Simulation summary

BaBi$_{2}$F$_{12}$ [P$\bar{1}$], isolated sheet, 2 layers thick by r²SCAN+D4 → average electron effective mass 1.11 m_0
orthorhombic CaGe$_{2}$O$_{5}$, Se atom occupying an O lattice site (SeO) (site 4 of 4), 1 in every 20 substituted by r²SCAN+rVV10 → calculated maximum bandgap in the neighbourhood of the Fermi energy 1.790 eV, calculated energy of the lowest unoccupied state relative to the highest occupied state 1.790 eV
La5Cu2Bi [I4/mcm], Ba substituting for La (12-fold site), 1 in 20 by r²SCAN+SOC (remark: doubtful: it includes the strain energy of another functional's geometry) → substitution energy 0.4 eV
Ba$_{2}$MgZn$_{3}$Si$_{4}$ [P$\bar{4}$m2], La atom occupying a Ba lattice site (LaBa), 1 in every 8 substituted by BEEF-vdW → DOS within ~0.4 eV of E$_{F}$ 0.240 states/eV per atom
Nb$_{2}$Rh$_{9}$Zn [P4/mmm], neutral Nb antisite on the Zn site (NbZn), 48-atom simulation cell, with respect to the elemental phases by PET-OMat-S (machine-learned potential) → formation energy E$_{f}$ -1.4 eV
ilmenite-type zinc metastannate [R$\bar{3}$], Co atom occupying a Zn lattice site (CoZn), doped with 12.5% cobalt by SCAN0 → calculated maximum bandgap in the neighbourhood of the Fermi energy 3.953 eV, calculated energy of the lowest unoccupied state relative to the highest occupied state 3.953 eV, total spin magnetic moment of the cell 3 μ_B, highest spin magnetic moment among all atomic sites 2.786 μ_B; vs experiment: undoped ZnSnO3 (R-3): band gap 3.7 eV (powder, optical absorption)
TaRhAl$_{2}$ [P4/mmm], Ti atom occupying a Ta lattice site (TiTa), 1 in every 8 substituted by HSE → substitution energy -0.4 eV
Ca$_{4}$AgCuN$_{2}$ (010) surface [Amm2], film 5.3 angstroms in thickness by GGA-PBEsol → E$_{vac}$ − E$_{F}$ 3.0 eV
H2MnOCl2 [Pnma] by AM05+U → calculated maximum bandgap in the neighbourhood of the Fermi energy 4.105 eV, calculated energy of the lowest unoccupied state relative to the highest occupied state 4.105 eV
YZrN$_{2}$ [P4/mmm], In atom occupying an Y lattice site (InY), 1 in every 8 substituted by r²SCAN+SOC → substitution energy 4.6 eV
ordered Al$_{0.5}$In$_{0.5}$N [P4/mmm] by HSE → VRH shear modulus G 146.1 GPa, VRH Young's modulus 360.7 GPa, energy of mixing ΔE$_{mix}$ (reference states: InN and AlN, both in space group Fm$\bar{3}$m) 308.6 meV/atom, Poisson's ratio from the Hill-averaged bulk and shear moduli 0.235, polycrystalline P-wave velocity 7.975 km/s, shear sound speed (polycrystalline) 4.696 km/s
Cu4In3Sn [Pmm2] by HSE → DOS within ~0.4 eV of E$_{F}$ 0.272 states/eV per atom